First-principles data

Within r²SCAN+rVV10+SOC, MoB (I4_1/amd, #141) (-0.8% biaxial strain in the (100) plane) is found to have a volume of 10 Å³/atom. Experiment gives unstrained MoB (I41/amd) a volume of 10.23 Å³/atom (diffraction).